{"formula": "wurtz-stannite AgCd2GaS4", "xc": "DFT-PBEsol", "volume [A^3/atom]": 22.8, "lab value": "volume = 23.30 Å³/atom (293 K, diffraction)"}